We ran LDA on TaWNbRu (F-43m) (remark: without LO-TO splitting) and found that its highest-frequency Γ mode without LO–TO splitting is 247 1/cm.
When Mg₃Cu₂In (P4/mmm) (under biaxial strain of +0.75% in the (001) plane) is calculated with PBEsol (remark: doubtful: the k-mesh, or the interpolation on it, may be too coarse; without LO-TO splitting), the highest-frequency Γ mode without LO–TO splitting is 264 1/cm.
When stannite Cu2ZnGeSe4 (I-42m) is calculated with SOGGA (remark: without LO-TO splitting), the highest-frequency Γ mode without LO–TO splitting is 265 1/cm.
When CoAuBi3 (P21/m) (+2% biaxial strain in the (001) plane) is calculated with PBEsol (remark: without LO-TO splitting), the highest-frequency Γ mode without LO–TO splitting is 226 1/cm.
We ran r2SCAN+rVV10 on ScSnSbTe₄ (R3m) (+2% uniaxial strain parallel to [0001]) (remark: without LO-TO splitting) and found that its highest-frequency Γ mode without LO–TO splitting is 233 1/cm.
When CsRbTl₂Hg₂S₄ (P2) (under biaxial strain of +1% in the (001) plane) is calculated with r2SCAN+D4 (remark: without LO-TO splitting), the highest-frequency Γ mode without LO–TO splitting is 352 1/cm.
We ran r²SCAN on In₃Al₂P₂Sb₃ (R3m) (-1.5% uniaxial strain parallel to [11̄00]) (remark: without LO-TO splitting) and found that its highest-frequency Γ mode without LO–TO splitting is 415 1/cm.
We ran PET-OMat-S (machine-learned potential) on GaAl₂Sb₃ (I4̄m2) (at p = 1 GPa) (remark: without LO-TO splitting) and found that its highest-frequency Γ mode without LO–TO splitting is 337 1/cm.
We ran PBEsol on AgLiCdSiS₄ (I4̄) (remark: without LO-TO splitting) and found that its highest-frequency Γ mode without LO–TO splitting is 512 1/cm.
We ran HSE06 on In2Ga2S5Se (C2) (-1.5% uniaxial strain along [100]) (remark: without LO-TO splitting) and found that its highest-frequency Γ mode without LO–TO splitting is 358 1/cm.
In experiments on Al2O3 (corundum, R-3c), the highest zone-centre phonon is 751 cm⁻¹ (ceramic, Raman backscattering). When alumina (P6₃/mmc) is calculated with PBEsol (remark: without LO-TO splitting), the highest-frequency Γ mode without LO–TO splitting is 841 1/cm.
We ran MACE-MPA-0 (machine-learned potential) on Mn₂CoMoO₆ (R3) (remark: doubtful: it relaxed to a cell whose proportions differ from the given one's by over 8%; without LO-TO splitting) and found that its highest-frequency Γ mode without LO–TO splitting is 693 1/cm.